Calculated properties

| crystal | space group | system | expt. | functional | remark | result |
|---|---|---|---|---|---|---|
| monoclinic sodium carbonate | - | - | formation enthalpy = -1131 kJ/mol, or -1.954 eV/atom (298 K) | GGA-PBEsol | - | formation energy -1.79 eV/atom |
| cobalt ditelluride (CoTe2) | Pnnm | substitutional Zn impurity at the Co site, 1 in 8 | - | GGA-PBEsol | - | average DOS within approximately ±0.4 eV of the Fermi level 0.670 states/eV per atom |
| tantalum pentoxide (Ta2O5) | Cmmm | (100)-oriented surface, 5.8 Å film | bulk Ta2O5 (Amm2): band gap = 4.0 eV (powder, diffuse reflectance) | HSE06@PBE | - | theoretical E_g^dir 4.677 eV |
| Ta2Ti2P3N | I4/mmm | - | - | DFT-LDA | - | formation energy -0.91 eV/atom |
| rock-salt hafnium carbide | Fm-3m | - | bulk modulus = 242 GPa (room-temperature experiment of Brown et al. 1966) | PET-OMAD-S (machine-learned potential) | - | B_0 227 GPa |
| Hf12As2S19Se3 | R3 | middle pair | - | PBE+D3(BJ) | - | binding energy E_b of the defect pair (negative for attraction) -0.157 eV |
| ordered Hf0.5Ti0.5B2 | P6/mmm | substitutional Nb impurity at the Ti site, 1 in 4 | - | r2SCAN meta-GGA | - | a-axis lattice constant 3.093 angstrom; c lattice constant 6.727 angstrom; mean dopant–neighbour distance over the 12 closest atoms 2.417 angstrom; ΔV_atom/V_atom 0.903 % |
| CoFe | P21/m | (010)-oriented surface, 11.8 Å film | - | GGA-PBEsol | - | surface energy per unit area 2.69 J m⁻² |
| ordered In0.8Al0.2As | R3m | (11-20)-oriented surface, 4.2 Å film | - | GGA-PBEsol | - | average nearest-neighbor distance 2.536 angstrom; vertical distance between the film's topmost and bottommost nuclei 2.780 angstrom; shortest nearest-neighbor distance 2.406 angstrom |
| ZrWC | P3m1 | neutral Zr antisite on the W site, 27-atom cell, from the pure elements | - | GGA-PBE | - | E_f -0.61 eV |
| Ti2IrPdSi4 | Pm | neutral Ti antisite on the Ir site, 32-atom cell, from the pure elements | - | GGA-PBEsol | - | E_f -0.16 eV |
| Pb2LaNbS2O4 | Pmm2 | - | - | GGA-PBEsol | doubtful | m_h* (harmonic average over directions) 0.913 m_e |
| CdHgSeTe | P3m1 | (11-20) surface, 8.9 Å film | - | DFT-LDA | doubtful: it includes the strain energy of another functional's geometry | surface energy per unit area 0.26 J m⁻² |
| ZrSn3S8 | P2/m | free-standing 2D crystal, 2 layers | - | r2SCAN+D3(BJ) | - | cleaving energy 0.32 J m⁻² |
| ordered Mg0.6Zn0.4O | R-3m | neutral Mg monovacancy (site 2 of 2), 40-atom cell | - | DFT-LDA | - | M_tot per cell 1.971 μ_B; largest atomic spin magnetic moment 0.246 μ_B |
| CsKAgBiBr6 | F-43m | - | - | PET-OMAD-S (machine-learned potential) | - | formation energy -1.19 eV/atom |